compound	symmetry	system	functional	remark	result	experiment
Al2InBP4	R3m	-	DFT-HSE06	-	calculated widest gap in the density of states around E_F 0.889 eV; calculated highest occupied to lowest unoccupied eigenvalue gap 0.889 eV	-
AlRbS2	Ama2	-	HISS	-	calculated widest gap in the density of states around E_F 4.705 eV; calculated highest occupied to lowest unoccupied eigenvalue gap 4.705 eV	-
N5S5Cl	C2/c	-	r2SCAN0	-	calculated widest gap in the density of states around E_F 2.985 eV; calculated highest occupied to lowest unoccupied eigenvalue gap 2.985 eV	-
TaCu2KSe4	Pm	-	r2SCAN+SOC	-	calculated widest gap in the density of states around E_F 1.868 eV; calculated highest occupied to lowest unoccupied eigenvalue gap 1.868 eV	-
H2Cd2O3	-	neutral O vacancy (6-fold site) in a sheet, 28-atom cell	HISS	-	calculated widest gap in the density of states around E_F 1.286 eV; calculated highest occupied to lowest unoccupied eigenvalue gap 1.286 eV	-
Al2BiLaO6	R3	titanium incorporated on the bismuth sublattice, 1/4 substitution	DFT-HSE06	doubtful	calculated widest gap in the density of states around E_F 2.938 eV	-
Zn3Cd5S7Se	P3m1	-	DD-r2SCANH	-	calculated widest gap in the density of states around E_F 2.231 eV; calculated highest occupied to lowest unoccupied eigenvalue gap 2.231 eV	-
zincblende indium phosphide	F-43m	-	DSH	-	calculated widest gap in the density of states around E_F 1.319 eV; calculated highest occupied to lowest unoccupied eigenvalue gap 1.319 eV	band gap 1.35 eV (300 K)
Th3N4 (thorium(IV) nitride)	R-3m	-	DFT-r2SCAN	-	calculated widest gap in the density of states around E_F 1.784 eV; calculated highest occupied to lowest unoccupied eigenvalue gap 1.784 eV	band gap 1.7 eV
MgGaInO4	R3m	-	PBE0@PBE	-	calculated widest gap in the density of states around E_F 4.375 eV; calculated highest occupied to lowest unoccupied eigenvalue gap 4.375 eV	-
Ra2Si	Fm-3m	Ge substituting for Si, 1 in 8	HSE12	-	calculated widest gap in the density of states around E_F 0.312 eV; calculated highest occupied to lowest unoccupied eigenvalue gap 0.312 eV	-
SnGe3O8	Pmmm	nitrogen incorporated on the oxygen sublattice (site 3 of 4), 1/32 substitution	r2SCAN+rVV10	-	calculated widest gap in the density of states around E_F 1.473 eV; calculated highest occupied to lowest unoccupied eigenvalue gap 1.473 eV	-
SnLiBr3	-	2D form	DFT-PBEsol	-	calculated widest gap in the density of states around E_F 2.605 eV; calculated highest occupied to lowest unoccupied eigenvalue gap 2.605 eV	-
WMoS2Se2	Pmm2	F substituting for S (next to 1 Mo and 2 W), 1 in 8	r2SCAN+rVV10	-	calculated widest gap in the density of states around E_F 0.681 eV; calculated highest occupied to lowest unoccupied eigenvalue gap 0.681 eV	WMoS2Se2 (alloy, P63/mmc): optical gap 1.74 eV (nanostructure, UV-Vis absorbance)
Pb2Tl2Se3	P-1	-	DFT-HSE06	doubtful	calculated widest gap in the density of states around E_F 0.840 eV; calculated highest occupied to lowest unoccupied eigenvalue gap 0.840 eV	-
ilmenite-type zinc metagermanate	R-3	niobium incorporated on the germanium sublattice, 7.14% Nb-doped	DFT-PBEsol	-	calculated widest gap in the density of states around E_F 2.382 eV; calculated highest occupied to lowest unoccupied eigenvalue gap 0.000 eV	-